Calculated properties

When ScSeF in C2/m, no. 12 is calculated with r2SCAN+D3(BJ), the reciprocal of the direction-averaged inverse hole effective mass is 0.733 m0, the Voigt–Reuss–Hill shear modulus is 29.27 GPa, the Hill Young's modulus E_H is 78.14 GPa and the Poisson's ratio (Hill) is 0.335.

When rutile GeO₂ in P4₂/mnm, no. 136 is calculated with LDA+U, the computed lowest direct bandgap is 1.470 eV. Experiment gives it a band gap of 4.6 eV (rutile, single crystal, spectroscopic ellipsometry).

When Mn3Ni2 in P4/mmm is calculated with BEEF-vdW (remark: doubtful: it includes the strain energy of another functional's geometry), the formation energy from the elements is -0.02 eV atom⁻¹.

We ran DFT-HSE06 on Mn₄NbTi₃ in Pmmm, no. 47 and found that its computed electronic band gap is 0.00 eV.

When Al₂PtRu in P4/mmm, no. 123 is calculated with DFT-HSE06 (remark: doubtful: it includes the strain energy of another functional's geometry), the formation energy from the elements is -1.16 eV atom⁻¹.

When Cs2KRbMg2Cd2Sb4 in Fmm2 (-1.2% uniaxial strain along [100]) is calculated with DFT-PBEsol (remark: doubtful: the gap is so narrow that the bands may be inverted), the electron effective mass m* is 0.13 m0.

When Al₂MgGeO₆ in R3̄, no. 148 is calculated with DFT-HSE06, the photon energy at which the absorption coefficient reaches 10 μm⁻¹ is 7.177 eV, the optical reflectance for 589 nm light is 6.318 %, the refractive index at 589 nm is 1.671, the extinction coefficient k at 589 nm is 0.000, the refractive index at 193 nm is 1.865 and the extinction coefficient k at 193 nm is 0.000.

We ran DFT (LDA) on Pb2HgZnSe4 in Pmmm and found that its density of states within about 0.2 eV of the Fermi energy is 0.332 states/eV per atom.

When beta′-ZnCu is calculated with DFT (LDA), the density of states within about 0.2 eV of the Fermi energy is 0.244 states/eV per atom and the ⟨v_F⟩ is 13.63 10⁵ m/s.

When Sc₂O₃ in R3̄, no. 148 is calculated with CHGNet 0.3.0 (machine-learned potential), the relative total energy (R3̄c phase taken as zero) is 48.10 meV per atom.

We ran SCAN+rVV10 on FeBa₂O₅ in I4mm, no. 107 (parallel (FM) spin order) and found that its net magnetic moment μ is 0.26 μB/atom.

When ZrTi₃C₃ in Cmcm, no. 63 is calculated with HISS, the computed electronic band gap is 0.00 eV.

When GaZr₂B in R3̄m, no. 166 (biaxial ε_∥ = +0.5%, (112̄0) plane) is calculated with r2SCAN+SOC, the atomic volume is 17.8 Å3/atom.

When Cs3MnO4 in I-42m (on the lattice of Cs3ReO4) is calculated with DFT-r2SCAN, the net magnetic moment μ is 0.25 μB/atom.

We ran r2SCAN+rVV10 on Cu₅V₄O₁₂ in C2/c, no. 15 and found that its formation energy from the elements is -1.79 eV atom⁻¹.

When Pb₂Cd₃Se₄Te in R3m, no. 160 is calculated with DFT-HSE06, the atomic volume is 34.2 Å3/atom.